DFT results

crystal	space group	case	measured	method	remark	result
Ca-Ga-Sn compound Ca4GaSn	P4/mmm	-	-	DFT-PBEsol	doubtful	room-temperature resistivity 85.2 μΩ-cm
Cd4Zn3S6Se	R3m	biaxial ε_∥ = +1%, (0001) plane	-	DFT-PBEsol	-	calculated lowest direct band-gap energy E_dir 0.697 eV
AlBAs2	P-4m2	biaxial ε_∥ = +1.5%, (001) plane	-	DFT-r2SCAN	-	cell volume per atom 18.4 Å³/atom
LiAgIn2Se2S2	C2	-	-	HSE12s	-	longitudinal sound velocity v_l (polycrystalline) 3.765 km s⁻¹; polycrystalline transverse sound velocity 1.910 km s⁻¹; Debye temperature from elastic constants 216.8 K
ZrTi2Ni3Si3 (zirconium titanium nickel silicide)	P3m1	+3% biaxial strain in (0001), no Poisson relaxation	-	DFT-PBEsol	-	softest optical mode frequency at q = 0 (negative if unstable) 111.9 1/cm
Nb3VZn2C2 (niobium vanadium zinc carbide)	P3m1	-	-	optB88-vdW	doubtful: it includes the strain energy of another functional's geometry	formation energy per atom -0.38 eV/atom
VInAsF6	P3	constrained to the VInSbF6 lattice	-	TASK	-	net spin moment 0.33 Bohr magnetons per atom
Ca-Zn-Ga compound CaZnGa3	I-4m2	-	-	DFT-HSE06	-	calculated E_gap 0.00 eV
Kr	Pm-3n	at 1.5 GPa	-	HSE06+D3	-	softest optical mode frequency at q = 0 (negative if unstable) 22.68 1/cm
TiSiC2	R3m	at 1.5 GPa	-	DFT-PBEsol	-	calculated E_gap 1.23 eV
Sc3InN4	Pm-3m	-	-	DFT (LDA)	-	cell volume per atom 11.3 Å³/atom
In4Ga2P3As3	P3m1	at 1 GPa	-	DFT-r2SCAN	-	cell volume per atom 24.8 Å³/atom
Co-Pd-Sn compound Co2PdSn4	R-3m	+2.25% biaxial strain in (0001), no Poisson relaxation	-	MGGAC	-	DOS near E_F (about ±0.2 eV) 0.614 states/eV per atom
Zn6S2TeSe3	P1	under uniaxial strain of -1.5% in the [001] direction	-	DFT-r2SCAN	without LO-TO splitting	highest phonon wavenumber at q = 0 (without LO–TO splitting) 310 1/cm
TlHSe	P-1	-	-	DFT (LDA)	doubtful: it relaxed to a cell whose proportions differ from the given one's by over 8%	calculated E_gap 0.43 eV
Ba-Au-Ga compound Ba4AuGa	P4/mmm	-	-	MACE-MPA-0 (machine-learned potential)	without LO-TO splitting	highest phonon wavenumber at q = 0 (without LO–TO splitting) 107 1/cm
SnGeSi6	P3m1	-	-	DFT-PBEsol	-	formation energy per atom 0.09 eV/atom
Fr6S2IBr	P-6m2	-	-	DFT-r2SCAN	doubtful	hole conductivity effective mass (directional harmonic mean) 4.913 m_e
CuSbS	Pmn21	-	-	DFT-PBEsol	-	cell volume per atom 19.0 Å³/atom
K3ZnF6 (potassium zinc fluoride)	P-1	-	-	DFT-r2SCAN	without LO-TO splitting	highest phonon wavenumber at q = 0 (without LO–TO splitting) 455 1/cm
Ta2Nb2VN5 (tantalum niobium vanadium nitride)	P-6m2	-	-	DFT-HSE06	-	calculated E_gap 0.00 eV
TiHfZr2	P4/mmm	on the lattice of ScHfZr2	-	DFT-r2SCAN	-	calculated E_gap 0.00 eV
CdSn3Te4 (cadmium tin telluride)	P4/mmm	-	-	DFT-PBEsol	-	DOS near E_F (about ±0.2 eV) 0.207 states/eV per atom; shear modulus (VRH average) 24.89 GPa; Hill Young's modulus E_H 63.84 GPa; second-order elastic constant C11 81.94 GPa; second-order elastic constant C12 49.32 GPa; second-order elastic constant C13 15.38 GPa
KRbS	P63/mmc	-	-	MS2	-	CBM effective mass 0.32 m_e
RbLi2Bi	Pmmn	on the lattice of CsLi2Bi	-	DFT-PBEsol	doubtful: differences from other cells or methods may come from unequal k-meshes, smearings or other settings	largest normal-mode wavenumber at the simulation cell's Brillouin-zone center 371.1 1/cm
Zr-Sn compound Zr3Sn	Pmmn	-	Zr3Sn (Pm-3n): volume = 22.31 Å³/atom (diffraction)	DFT-PBEsol	-	cell volume per atom 21.7 Å³/atom
LaAu2ZnGa2	P-3m1	-	-	WC	-	calculated E_gap 0.00 eV
SiC	C2/m	under uniaxial strain of -2.4% in the [100] direction	unstrained SiC (24-layer polytype, R3m): volume = 10.37 Å³/atom (diffraction)	TPSS	-	cell volume per atom 10.7 Å³/atom
CsTlCu2Br4 (cesium thallium copper bromide)	I222	-	-	DFT-r2SCAN	-	ρ 4.668 g/cc; average nearest-neighbor distance 2.550 Å; cell length a 7.859 Å; b-axis length 8.416 Å; c 8.433 Å; mean nearest-neighbour distance of Br 2.258 Å
Al3GaP2As2	Amm2	+0.8% uniaxial strain along [100]	-	DFT-PBEsol	-	calculated E_gap 1.14 eV
Al3Ga5Si4O20	P1	-	-	HISS	-	calculated E_gap 6.88 eV
ScAgCr2O8 (scandium silver chromium oxide)	I-4m2	at 7.5 GPa	-	DFT-r2SCAN	-	cell volume per atom 11.6 Å³/atom